Crystal, Space group, Case, Method, Remark, Result, measured
AgZr2, "Fmmm, #69", -, PBEsol, -, N(E) within ~0.4 eV of EF 0.713 states/eV per atom, -
Ge7Si3, R3m, +3% uniaxial strain along [0001], PBE, doubtful: the gap is so narrow that the bands may be crossed or inverted, calculated energy band gap 0.10 eV, -
chromium(II) bromide, "P-1, #2", "+1% biaxial strain parallel to (001), zero out-of-plane strain", PBE+D3(BJ), doubtful, electron effective mass m* 1.17 m₀, -
Li3TaTe4, "Pm-3m, #221", -, WC, -, calculated energy band gap 0.00 eV, -
wurtzite GaN, P63mc, +1% biaxial strain in the (0001) plane, PBE, -, volume per atom 11.9 Å^3/atom, unstrained GaN (P63mc): volume 11.52 Å³/atom (diffraction)
SnSTe, -, "two-dimensional (2D) nanosheet, constrained to the MoSTe lattice", HSE06, doubtful: this k-mesh is coarse for a metal, work function 5.81 eV, -
ordered Mg0.5Zn0.5O, "P3m1, #156", "uniaxial [11-20] strain of -2.25%, laterally clamped", PBE, -, average nearest-neighbor distance 1.979 angstrom; smallest first-neighbour distance of magnesium 1.965 angstrom; first-shell Mg bond distance (max.) 1.988 angstrom, -
B2 FeCo, "Pm-3m, #221", -, PW91, -, volume per atom 11.6 Å^3/atom, volume 11.66 Å³/atom (diffraction)
Ge2ScSb3Se8, "C222, #21", -, PBEsol, -, ρ 5.692 g/cc; average nearest-neighbor distance 2.735 angstrom; a-axis lattice constant 7.907 angstrom; lattice parameter b 11.07 angstrom; c-axis lattice parameter 7.916 angstrom; average nearest-neighbor distance at the 6-coordinate Sc site 2.709 angstrom, -
Ba2NbZrO6, "P4/mmm, #123", -, PBE, doubtful: it includes the strain energy of another functional's geometry, formation enthalpy -3.03 eV atom⁻¹, -
ordered In0.5Ga0.25Al0.25N, "Cm, #8", "ε_[100] = +2.25%, uniaxial", PET-OMAD-S (machine-learned potential), -, volume per atom 13.2 Å^3/atom, -
In2GaN3, "P3m1, #156", -, HSE06, -, calculated smallest valence-to-conduction band gap at the same k-point 0.879 eV, -
monoclinic zirconia, -, "+2.25% biaxial strain parallel to (001), zero out-of-plane strain", AM05, doubtful, direction-averaged hole mass mh (harmonic mean) 2.507 m₀, -
GaHfN2F, "P-6m2, #187", -, r²SCAN+rVV10, -, volume per atom 12.0 Å^3/atom, -
ZnSc2O4, "Fd-3m, #227", -, LDA, -, electron effective mass m* 0.43 m₀, -
indium monotelluride, "P6_3/mmc, #194", constrained to the InSe lattice, PBE+D3(BJ), -, lowest optical phonon frequency at Γ (imaginary shown as negative) 16.73 cm^-1, -
ordered Hf0.25Ti0.75O2, "C222, #21", -, GFN1-xTB (tight binding), -, calculated energy band gap 1.62 eV, -
ordered Hg0.875Zn0.125Se0.375Te0.625, "R3m, #160", under biaxial strain of +2.25% in the (0001) plane, r²SCAN, -, ΔE vs. the undeformed cell 7.455 meV/atom; average in-plane stress (σxx + σyy)/2 (tensile > 0) 1.618 GPa, -
Hg4PbSiP4, "Amm2, #38", P = 4 GPa, PBEsol, -, N(E) within ~0.2 eV of EF 0.344 states/eV per atom, -
GaAl2As3, "P3m1, #156", -, HSE06, -, calculated smallest valence-to-conduction band gap at the same k-point 1.989 eV, -
InBAsP, "Pmn2_1, #31", under biaxial strain of -2.4% in the (001) plane, PBEsol, -, volume per atom 18.1 Å^3/atom, -
iron(III) bromide, "R-3, #148", -, LDA+U, -, calculated energy band gap 1.24 eV, -
silver, "Im-3m, #229", -, PBE, -, volume per atom 17.9 Å^3/atom, Ag (Fm-3m): volume 17.06 Å³/atom (diffraction)
gamma-CuTi-type ZrAg, -, under biaxial strain of -0.5% in the (100) plane, PET-OMAD-S (machine-learned potential), -, lowest optical phonon frequency at Γ (imaginary shown as negative) 127.0 cm^-1, -